Na2HoF5 (space group C222); DFT (r2SCAN); elastic shear modulus 27 GPa; Young's modulus 70 GPa
HfV3O8 (space group Pc), temperature: 300, mass of: Hf, mass: 50.9; Boltzmann equation in r2SCAN+U, with Hf's mass set to 50.9 (remark: without scattering by spins); average lattice thermal conductivity at 300 K (BTE, r2SCAN+U) with the atomic mass of one element changed 3.42 W m⁻¹ K⁻¹; lattice thermal conductivity along the most conductive direction at 300 K from the Boltzmann transport equation (r2SCAN+U, atomic mass of one element changed) 4.12 W m⁻¹ K⁻¹; κ<sub>lat</sub> along the lowest-conductivity axis (T = 300 K, BTE, r²SCAN+U, mass of one atomic species changed) 3.05 W m⁻¹ K⁻¹; κ<sub>L</sub>,max/κ<sub>L</sub>,min at 300 K with the mass of one element modified (r²SCAN+U, BTE) 1.35; mean lattice thermal conductivity κ<sub>l</sub> at 300 K with all elements monoisotopic and one assigned a different mass (Boltzmann transport, r2SCAN with a Hubbard U) 3.42 W m⁻¹ K⁻¹; lattice thermal conductivity along the a axis at 300 K from the Boltzmann transport equation using r²SCAN+U, with the mass of one element altered 3.94 W m⁻¹ K⁻¹
tetragonal ADA (ADA); hybrid DFT (HSE06); computed direct band gap 6.45 eV
rhombohedral LiCo<sub>4</sub>GaO<sub>8</sub> (space group R-3m, rhombohedral); r2SCAN+U; compression modulus 202 GPa
hexagonal germania; r2SCAN+rVV10; V/N 13.2 Å³/atom; vs experimental value: volume = 13.54 Å³/atom (298 K, diffraction)
tetragonal GePoO<sub>4</sub> (space group I4<sub>1</sub>/a, tetragonal), (110)-oriented surface; DFT (r2SCAN); γ<sub>surf</sub> 0.78 J/m²
hexagonal YGaAl (space group P6<sub>3</sub>/mmc, hexagonal); r2SCAN, with independent particles; thin-film extinction coefficient (k) at λ = 365 nm 2.76; film refractive index at 365 nm 2.65
MgAl2SiSb4 (space group I-42m), temperature: 300; Boltzmann equation in PET-MAD, on a structure that the potential relaxed and DFT didn't; wave-like tunneling fraction of κ<sub>L</sub> at 300 K from the Boltzmann transport equation with a machine learning potential 0.29 %; proportion of heat-carrying phonon scattering due to 4-phonon interactions at 300 K (Peierls-Boltzmann equation, machine-learning force field) 14.8 %; phonon MFP at 50% of cumulative κ<sub>L</sub> at 300 K from the Boltzmann transport equation with an MLIP 313.5 nm; κ<sub>lat</sub> (a axis, 300 K, MLIP-BTE) 18.87 W m⁻¹ K⁻¹; MLIP-based phonon thermal conductivity in the b direction at 300 K from Boltzmann transport theory 18.87 W m⁻¹ K⁻¹; lattice thermal conductivity along [001] at 300 K obtained by solving the BTE with MLIP force constants 17.36 W m⁻¹ K⁻¹
monoclinic Cu<sub>4</sub>Ge<sub>11</sub>Te<sub>13</sub> (space group Cm, monoclinic); hybrid DFT (HSE06); computed VBM–CBM gap 0.90 eV
orthorhombic Ca<sub>2</sub>V<sub>2</sub>O<sub>7</sub> (calcium pyrovanadate) (space group Ima2, orthorhombic); DFT (r2SCAN); V/N 11.6 Å³/atom
KNa4LiAlAs3 (space group P-1); DFT (r2SCAN); V/N 23.5 Å³/atom
GeBr2Cl2 (space group F-43m); r2SCAN+rVV10; mass per unit volume 3.14 g/cm³; energy above the convex hull of competing phases 24 meV per atom; energy of cohesion 2.82 eV atom⁻¹